{"formula": "AlCCr2", "sg": "P63/mmc, no. 194", "case": "same cell size and shape as V2AlC", "xc": "DFT (PBE)", "density of states within about 0.2 eV of the Fermi level [states/eV per atom]": 0.801, "spin polarisation near the Fermi level [%]": 11.14, "largest spin moment on one atom [μB]": 0.740}
{"formula": "Se2Ta", "sg": "R-3m, no. 166", "experiment": "Se2Ta (P63/mmc): plasma energy 0.746 eV (along c, from the spectral weight below 2,000 cm⁻¹, by infrared reflectivity, on a single crystal)", "xc": "PBE+D3(BJ)", "density of states within about 0.2 eV of the Fermi level [states/eV per atom]": 0.523, "mean Fermi velocity [10⁵ m/s]": 5.318, "Drude plasma energy (mean over directions) [eV]": 4.474, "Drude plasma energy (in the basal plane) [eV]": 5.234, "resistivity times mean free path, ρλ (mean over directions) [10⁻¹⁶ Ω m²]": 14.30, "resistivity times mean free path, ρλ (in the basal plane) [10⁻¹⁶ Ω m²]": 10.75}
{"formula": "CSi7", "sg": "Amm2, no. 38", "case": "biaxially strained by -3.6% in the (001) plane, cell otherwise fixed", "xc": "MS2", "density of states within about 0.2 eV of the Fermi level [states/eV per atom]": 0.058}
{"formula": "O4TiV", "sg": "Cmmm, no. 65", "xc": "WC", "density of states within about 0.2 eV of the Fermi level [states/eV per atom]": 0.483, "spin polarisation near the Fermi level [%]": 99.05, "largest spin moment on one atom [μB]": 0.840}
{"formula": "FeNbO6Pb2", "sg": "Fm-3m, no. 225", "case": "at p = 5 GPa", "experiment": "PbFe0.5Nb0.5O3 (alloy, rhombohedral perovskite, R3) at ambient pressure: ordered moment 0.8 μB (polycrystal, for Fe, 77 K, neutron diffraction)", "xc": "DFT (PBEsol)", "remark": "doubtful", "density of states within about 0.2 eV of the Fermi level [states/eV per atom]": 0.298, "spin polarisation near the Fermi level [%]": 7.67, "largest spin moment on one atom [μB]": 3.599}
{"formula": "HfSe4V", "sg": "P2/m, no. 10", "case": "under biaxial strain of -0.75% in the (100) plane", "xc": "DFT (PBEsol)", "remark": "doubtful: the average over energy may be far from the value at the Fermi level itself, and can even change the other way", "density of states within about 0.2 eV of the Fermi level [states/eV per atom]": 0.449, "spin polarisation near the Fermi level [%]": 65.98}
{"formula": "BaPb", "sg": "Cmcm", "case": "+1.6% biaxial strain in the (001) plane, other dimensions held", "xc": "DFT (PBE)", "density of states within about 0.2 eV of the Fermi level [states/eV per atom]": 0.434}
{"formula": "LiNb2O5", "sg": "Cmmm", "case": "+2.25% uniaxial strain along [010]", "xc": "DFT (PBEsol)", "density of states within about 0.2 eV of the Fermi level [states/eV per atom]": 0.221, "energy relative to the unstrained cell [meV/atom]": 4.891, "uniaxial stress, positive in tension [GPa]": 5.584}